When CoSi2 (Fm-3m) is measured, the linear thermal expansion coefficient is 10.3 10⁻⁶/K (300 K, powder X-ray diffraction). r2SCAN gives fluorite-type CoSi₂ a mean linear thermal expansion at 300 K of 8.2 ppm/K, a mean linear thermal expansion from 300 to 1000 K of 9.4 ppm/K, a fully quasi harmonic thermal expansion at 300 K of 8.5 ppm/K, an electrons part of thermal expansion of 0.1 ppm/K, a mean Gruneisen parameter at 300 K of 1.68 and a thermal pressure at 300 K of 4.7 MPa/K.

Experimentally, HfO2 (monoclinic, P21/c) has a linear thermal expansion coefficient of 6.5 10⁻⁶/K (273 to 673 K). r2SCAN predicts that cotunnite HfO2 in Pnma has a mean linear thermal expansion at 300 K of 8.4 ppm/K, a mean linear thermal expansion from 300 to 1000 K of 9.7 ppm/K, a fully quasi harmonic thermal expansion at 300 K of 8.9 ppm/K, a mean Gruneisen parameter at 300 K of 1.91, a thermal pressure at 300 K of 6.0 MPa/K and a zero point swelling of 0.69 % of volume.